Calculated properties

RuV₃O₈ [Pmmm] / PET-OMat-S (machine-learned potential) (remark: doubtful: it relaxed to a cell whose proportions differ from the given one's by over 8%; without LO-TO splitting) / highest phonon wavenumber at q = 0 (without LO–TO splitting) 780 cm⁻¹
Pb₂SnTiO₆ [Pmm2] / PBEsol / ρ 8.547 g/cm3 / mean nearest-neighbour (NN) spacing 2.048 Å / unit cell dimension a 3.998 Å / b-axis lattice constant 7.935 Å / cell length c 4.146 Å / Sn-site bond length averaged over the 6 nearest neighbours 2.053 Å
Na₂BiNbO₆ [R-3], pressurized to 2 GPa / r2SCAN / mh* (harmonic average over directions) 3.865 m₀
gamma-Mg₂SiO₄ / MACE-MPA-0 (machine-learned potential) / volume per atom 9.8 Å^3/atom [measured: volume = 9.36 Å³/atom (diffraction)]
SnSi₄C₅ [P3m1], +2% uniaxial strain parallel to [0001] / PBEsol / mean transverse strain ε_trans -0.212 %
VTaO₄ [Cmmm], biaxially strained by +0.5% in the (100) plane / PET-OMat-S (machine-learned potential) / strain-induced change in total energy 0.896 meV per atom / average in-plane normal stress (+ tensile, − compressive) 2.422 GPa
Ni₂SiAl [P4/mmm] / PBE (remark: without LO-TO splitting) / highest phonon wavenumber at q = 0 (without LO–TO splitting) 350 cm⁻¹
Sb₂SeTe₂ [R3m] / HSE06@PBE / calculated energy band gap 0.23 eV [measured: Sb2SeTe2 (alloy, R-3m): band gap = 0.38 eV (4.2 K, infrared transmission)]